DFT results

| crystal | space group | system | theory | remark | result | experiment |
|---|---|---|---|---|---|---|
| thortveitite-type indium pyrosilicate | - | Se-for-In substitution (Se(In)), on 1 of 6 sublattice sites | DD-r2SCANH | doubtful | theoretical largest Eg near the Fermi energy 3.873 eV | - |
| Ti2Sn2S5Se3 | Cm | - | HSE06 hybrid DFT | - | theoretical largest Eg near the Fermi energy 0.567 eV; theoretical HOMO-LUMO energy gap ΔEHL 0.567 eV | - |
| Ba3Er2O5Cl2 | I4/mmm, no. 139 | neutral O vacancy (V(O)) (6-fold site), supercell of 24 atoms | HISS | - | theoretical largest Eg near the Fermi energy 2.580 eV; theoretical HOMO-LUMO energy gap ΔEHL 1.134 eV; net spin magnetisation per cell 12 μ_B; largest single-site spin moment (m_max) 2.963 μ_B | - |
| FrIBrCl | R3m, no. 160 | - | PBE0 | - | theoretical largest Eg near the Fermi energy 3.854 eV; theoretical HOMO-LUMO energy gap ΔEHL 3.854 eV | - |
| Mg2CdHgTe4 | P3m1, no. 156 | In-for-Hg substitution (In(Hg)), on 1 of 4 sublattice sites | r2SCAN meta-GGA | - | theoretical largest Eg near the Fermi energy 0.929 eV; theoretical HOMO-LUMO energy gap ΔEHL 0.000 eV | - |
| MgVO3 | Cmcm | Ca substituting for Mg, 1 in 6 | PBE0 | - | theoretical largest Eg near the Fermi energy 4.678 eV; theoretical HOMO-LUMO energy gap ΔEHL 4.678 eV; net spin magnetisation per cell 6 μ_B; largest single-site spin moment (m_max) 0.795 μ_B | - |
| α-copper(II) orthovanadate | - | Ru-for-Cu substitution (Ru(Cu)) (5-fold site), on 1 of 6 sublattice sites | r2SCANh | doubtful: the cell isn't fully relaxed | theoretical largest Eg near the Fermi energy 0.987 eV; theoretical HOMO-LUMO energy gap ΔEHL 0.987 eV; net spin magnetisation per cell 5 μ_B; largest single-site spin moment (m_max) 0.744 μ_B | undoped Cu3V2O8 (P-1): band gap 2.18 eV (powder, diffuse reflectance) |
| InGa2As3 | Pmm2, no. 25 | - | DD-r2SCANH | - | theoretical largest Eg near the Fermi energy 0.839 eV; theoretical HOMO-LUMO energy gap ΔEHL 0.839 eV | - |
| rutile GeO2 | P42/mnm | Se substituting for Ge, 25% Se | mTASK | - | theoretical largest Eg near the Fermi energy 2.414 eV; theoretical HOMO-LUMO energy gap ΔEHL 2.414 eV | undoped GeO2 (rutile, P42/mnm): band gap 4.68 eV (10 K, optical absorption) |
| MgCu2SiS3Se | Cm | As substituting for S (site 2 of 2), 1 in 12 | r2SCAN meta-GGA | - | theoretical largest Eg near the Fermi energy 1.693 eV; theoretical HOMO-LUMO energy gap ΔEHL 0.000 eV | - |
| SrAg6F8 | R-3, no. 148 | Cl-for-F substitution (Cl(F)) (7-fold site), on 1 of 24 sublattice sites | r2SCAN+D3(BJ)-ATM | - | theoretical largest Eg near the Fermi energy 1.185 eV; theoretical HOMO-LUMO energy gap ΔEHL 1.185 eV | - |
| orthorhombic calcium zirconium trioxide | - | Ru-for-Zr substitution (Ru(Zr)), on 1 of 8 sublattice sites | DD-r2SCANH | - | theoretical largest Eg near the Fermi energy 3.223 eV; theoretical HOMO-LUMO energy gap ΔEHL 3.223 eV; net spin magnetisation per cell 2 μ_B; largest single-site spin moment (m_max) 1.361 μ_B | - |
| SnHfGe2O7 | C2, no. 5 | - | GGA-PBEsol | - | theoretical largest Eg near the Fermi energy 2.832 eV; theoretical HOMO-LUMO energy gap ΔEHL 2.832 eV | - |
| rock-salt zinc monoxide | - | neutral Zn vacancy (V(Zn)), supercell of 32 atoms | HSE06 hybrid DFT | - | theoretical largest Eg near the Fermi energy 2.255 eV; theoretical HOMO-LUMO energy gap ΔEHL 0.000 eV; net spin magnetisation per cell 2 μ_B; largest single-site spin moment (m_max) 0.135 μ_B | undoped ZnO (hexagonal): band gap 3.3 eV (298 K, direct, approximate) |
| barium indium oxide | C2/m, no. 12 | Pb-for-In substitution (Pb(In)), on 1 of 8 sublattice sites | HISS | - | theoretical largest Eg near the Fermi energy 1.448 eV; theoretical HOMO-LUMO energy gap ΔEHL 1.200 eV; net spin magnetisation per cell 1 μ_B; largest single-site spin moment (m_max) 0.272 μ_B | Ba2In2O5 (Ima2): optical gap 2.94 eV (at an unstated temperature, by diffuse reflectance spectroscopy, on a polycrystal) |
| LiNbO3-type MgTiO3 | R3c | In substituting for Ti, 1 in 8 | r2SCAN meta-GGA | - | theoretical largest Eg near the Fermi energy 3.559 eV; theoretical HOMO-LUMO energy gap ΔEHL 0.000 eV | undoped MgTiO3 (R-3): band gap 3.7 eV (298 K) |
| Cd2OS | Pnma, no. 62 | Cu-for-Cd substitution (Cu(Cd)) (4-fold site), on 1 of 16 sublattice sites | HSE06 hybrid DFT | - | theoretical largest Eg near the Fermi energy 1.075 eV; theoretical HOMO-LUMO energy gap ΔEHL 1.075 eV; net spin magnetisation per cell 1 μ_B; largest single-site spin moment (m_max) 0.711 μ_B | - |
| Ag2CdGeS4 | Pna2_1, no. 33 | Zn-for-Cd substitution (Zn(Cd)), on 1 of 4 sublattice sites | HSE06 hybrid DFT | - | theoretical largest Eg near the Fermi energy 2.073 eV; theoretical HOMO-LUMO energy gap ΔEHL 2.073 eV | undoped Ag2CdGeS4 (orthorhombic, Pna2_1, Pna21): band gap 2.32 eV |
| wurtzstannite CZGeS | - | Si-for-Ge substitution (Si(Ge)), on 1 of 4 sublattice sites | r2SCAN meta-GGA | - | theoretical largest Eg near the Fermi energy 1.057 eV; theoretical HOMO-LUMO energy gap ΔEHL 1.057 eV | undoped Cu2ZnGeS4 (orthorhombic, Pmn21): band gap 2.2 eV |
| MgZn6O7 | R3, no. 146 | neutral O vacancy (V(O)) (site 2 of 3), supercell of 28 atoms | DSH | - | theoretical largest Eg near the Fermi energy 3.967 eV; theoretical HOMO-LUMO energy gap ΔEHL 3.967 eV | - |
| SnGe2SSe2 | P1, no. 1 | neutral antisite S on the Se sublattice (S(Se)) (site 3 of 4), supercell of 36 atoms | ωB97X | doubtful | theoretical largest Eg near the Fermi energy 4.097 eV; theoretical HOMO-LUMO energy gap ΔEHL 4.097 eV | - |
| TaMnFeSn | F-43m, no. 216 | - | RS-DDH | - | theoretical largest Eg near the Fermi energy 0.746 eV; theoretical HOMO-LUMO energy gap ΔEHL 0.746 eV | - |
| CsRb3Cu2As2 | Pm | neutral As-on-Cu antisite, 32-atom cell | TPSSh | - | theoretical largest Eg near the Fermi energy 1.318 eV; theoretical HOMO-LUMO energy gap ΔEHL 1.318 eV | - |
| Ag2AlAsS4 | P1, no. 1 | - | SOGGA | - | theoretical largest Eg near the Fermi energy 0.996 eV; theoretical HOMO-LUMO energy gap ΔEHL 0.996 eV | - |